Crystal & Symmetry & Functional & Result & observed \\
\hline
BaSr2AlO4F & I4/mcm & DFT (r2SCAN) & volume 14.8 Å³/atom & - \\
orthorhombic manganese monophosphide & - & DFT (r2SCAN) & volume 12.3 Å³/atom & volume = 12.34 Å³/atom (diffraction) \\
lithium manganese dioxide (LiMnO$_{2}$) & I4$_{1}$/amd & r2SCAN+U & highest magnetic moment on any atom 3.45 Bohr magnetons; saturation magnetic polarisation J$_{s}$ 0.00 T; Fermi-level spin polarization magnitude 0.0 %; E(lowest non-FM order) − E(FM) -10 meV per magnetic atom & LiMnO2 (Pmmn): ordered moment = 3.69 μB (for Mn, at 11 K, by neutron diffraction, on a powder) \\
Ta3Ni5Si & P63/mcm & DFT (r2SCAN) & magnetic moment per atom 0.37 μB/atom & - \\
B3 lithium chloride(110) slab & - & DFT (r2SCAN) & ionization energy calculated with the slab's functional 7.98 eV; E$_{vac}$ − E$_{CBM}$ with the slab's XC functional 1.27 eV & - \\
Ba$_{4}$KOSb$_{3}$ & I4/mcm & hybrid DFT (HSE06) & calculated energy band gap 1.64 eV & - \\
europium iron arsenide (EuFe$_{2}$As$_{2}$) & I4/mmm & DFT (r2SCAN) & highest magnetic moment on any atom 6.83 Bohr magnetons; saturation magnetic polarisation J$_{s}$ 0.00 T; Fermi-level spin polarization magnitude 0.0 %; E(lowest non-FM order) − E(FM) -59 meV per magnetic atom & ordered moment = 6.8 μB (for Eu, in the orthorhombic phase that it takes on cooling); EuFe2As2 (Fmmm): saturation moment per atom = 1.4 μB (in a saturating field, along c, 2 K, SQUID magnetometry) \\
B1 lithium fluoride & - & DFT (r2SCAN) & enthalpy of formation -3.17 eV/atom & formation enthalpy = -611.7 kJ/mol, or -3.17 eV/atom (298 K) \\
CsCl-type CoSi & Pm-3m & DFT (r2SCAN) & crystallographic density D$_{x}$ 6.85 g/cm3; energy above the convex hull of competing phases 154 meV per atom; cohesive energy (E$_{coh}$) 5.02 eV/atom; electronic DOS g(E$_{F}$) 0.29 per eV per atom & CoSi (P213): density = 6.57 g/cm³ \\
LiSrFeAs2 & P3m1 & DFT (r2SCAN) & magnetic moment per atom 0.00 μB/atom & - \\
ScMnAsO & P4/nmm & r2SCAN+rVV10 & magnetic moment per atom 0.00 μB/atom & - \\
LuZnPO & R-3m & DFT (r2SCAN) & volume 15.8 Å³/atom & - \\
HSeY & P4/nmm & DFT (r2SCAN) & crystallographic density D$_{x}$ 5.53 g/cm3; energy above the convex hull of competing phases 105 meV per atom; cohesive energy (E$_{coh}$) 4.55 eV/atom & - \\
Fe$_{6}$MnN$_{2}$Pt & P4/mmm & DFT (r2SCAN) & highest magnetic moment on any atom 3.10 Bohr magnetons; E(lowest non-FM order) − E(FM) 32 meV per magnetic atom & - \\
Mn2 Nd1 Si2 & I4/mmm, no. 139 & DFT (r2SCAN) & enthalpy of formation -0.62 eV/atom & - \\
As$_{4}$Ca$_{2}$FeMg$_{3}$ & P3m1 & DFT (r2SCAN) & magnetic moment per atom 0.00 μB/atom & - \\
ferric fluoride (FeF$_{3}$) & Pm$\bar{3}$m & r2SCAN+U & calculated smallest direct band-gap energy E$_{g}$,dir 4.29 eV & - \\
Ni$_{7}$O$_{8}$ & Fm$\bar{3}$m & DFT (r2SCAN) & magnetic moment per atom 0.00 μB/atom & - \\
LaMnOSb & P4/nmm & r2SCAN+rVV10 & misfit strain ε on Fe(001) (optimal simple match with symmetry preserved) 4.5 % & - \\
Mn6NiGaSn & P3m1 & DFT (r2SCAN) & magnetic moment per atom 0.00 μB/atom & - \\
BaLaO(BO3) & P-421m & hybrid DFT (HSE06) & calculated smallest direct band-gap energy E$_{g}$,dir 4.35 eV & - \\
CeNiP & P6$_{3}$/mmc & DFT (r2SCAN) & enthalpy of formation -1.27 eV/atom & - \\
AlMnNi & P4/mmm & DFT (r2SCAN) & highest magnetic moment on any atom 3.76 Bohr magnetons; saturation magnetic polarisation J$_{s}$ 0.00 T; Fermi-level spin polarization magnitude 0.0 %; E(lowest non-FM order) − E(FM) -4.9 meV per magnetic atom & - \\
BaFe$_{2}$LaO$_{6}$ & Fm$\bar{3}$m & DFT (r2SCAN) & highest magnetic moment on any atom 3.48 Bohr magnetons; saturation magnetic polarisation J$_{s}$ 0.00 T; Fermi-level spin polarization magnitude 0.0 %; E(lowest non-FM order) − E(FM) -11 meV per magnetic atom & - \\
CrVO3 & Cmcm & r2SCAN+U & crystallographic density D$_{x}$ 4.81 g/cm3; energy above the convex hull of competing phases 219 meV per atom & - \\
Ca9Sb4As2O2 & I4/m & r2SCAN+rVV10 & volume 25.7 Å³/atom & - \\
Ba2YMn3O8 & P4/mmm & DFT (r2SCAN) & ε$_{misfit}$ on Ni(001) (best match with symmetry retained) 11.1 %; smallest commensurate supercell area on Ni(001) with at most 2% strain 30 Å²; misfit strain ε on Ni(001) (optimal simple match with symmetry preserved) 11.1 %; misfit strain for the best simple lattice match to Ni(001) 11.1 % & - \\
AsCl$_{5}$Mn$_{4}$ & I4$_{1}$/amd & r2SCAN+U & crystallographic density D$_{x}$ 3.53 g/cm3; energy above the convex hull of competing phases -9 meV per atom & - \\
Cl$_{2}$KMn & P4/mmm & r2SCAN+U & volume 26.9 Å³/atom & - \\
As$_{4}$Ca$_{9}$O$_{2}$Sb$_{2}$ & I4/m & r2SCAN+rVV10 & crystallographic density D$_{x}$ 3.66 g/cm3; energy above the convex hull of competing phases 37 meV per atom; cohesive energy (E$_{coh}$) 4.29 eV/atom & - \\
BaAc2O4 & I-42d & DFT (PBE) & magnetic moment per atom 0.00 μB/atom & - \\
B2 nickel monoaluminide & - & DFT (r2SCAN) & enthalpy of formation -0.68 eV/atom & formation enthalpy = -118 kJ/mol (β′, 298 K) \\